{"formula": "SrMgSb", "sg": "I4/mmm", "case": "on the lattice of CaMgSb", "xc": "DFT (r2SCAN)", "density of states within about 0.2 eV of the Fermi level [states/eV per atom]": 0.225}
{"formula": "Co2Pt", "sg": "C2/m", "case": "two-up, two-down spin sequence", "xc": "DFT-LDA", "net magnetic moment [μB/atom]": 0.00}
{"formula": "RbMgAs", "sg": "P4/nmm", "xc": "hybrid DFT (HSE06)", "bulk modulus [GPa]": 25}
{"formula": "Ta3NbRu2", "sg": "P1", "xc": "MACE-MPA-0 (machine-learned potential)", "volume [Å³/atom]": 16.6}
{"formula": "NiS2 (nickel disulphide)", "sg": "Pnnm", "xc": "DFT (r2SCAN)", "volume [Å³/atom]": 14.9, "observed": "NiS2 (Pa-3): volume 15.33 Å³/atom (diffraction)"}
{"formula": "BaAu3Ni2", "sg": "P6/mmm", "xc": "DFT (PBEsol)", "elastic constant C33 [GPa]": 199.4, "elastic constant C44 [GPa]": 60.03, "Poisson's ratio (Hill average)": 0.325, "longitudinal speed of sound in a polycrystal [km/s]": 3.767, "transverse speed of sound in a polycrystal [km/s]": 1.918, "elastic Debye temperature [K]": 241.9}
{"formula": "Sr2Rh2GeSi", "sg": "P4mm", "case": "-3% (001) biaxial strain", "xc": "DFT (r2SCAN)", "density of states within about 0.2 eV of the Fermi level [states/eV per atom]": 0.480, "mean in-plane stress, positive in tension [GPa]": -4.641}
{"formula": "Ru4Cu", "sg": "Immm", "case": "-2.4% (001) biaxial strain", "xc": "DFT (r2SCAN)", "computed band gap [eV]": 0.00}
{"formula": "Mn2FeCo", "sg": "Imm2", "xc": "MEAM (force field)", "remark": "without LO-TO splitting", "highest zone-center phonon frequency [cm-1]": 269}
{"formula": "Y2HgAl", "sg": "P4/mmm", "xc": "MS1", "density of states within about 0.2 eV of the Fermi level [states/eV per atom]": 0.496, "mean Fermi velocity [10⁵ m/s]": 4.429}
{"formula": "C14H4I6N4", "sg": "P-1", "xc": "PET-MAD-S 1.6+D3(BJ) (machine-learned potential)", "shear modulus (Hill average) [GPa]": 5.85, "Young's modulus (Hill average) [GPa]": 14.73, "Poisson's ratio (Hill average)": 0.258}
{"formula": "Pb2GeSiP4", "sg": "I-4", "xc": "HSE12s", "computed smallest direct gap [eV]": 0.684}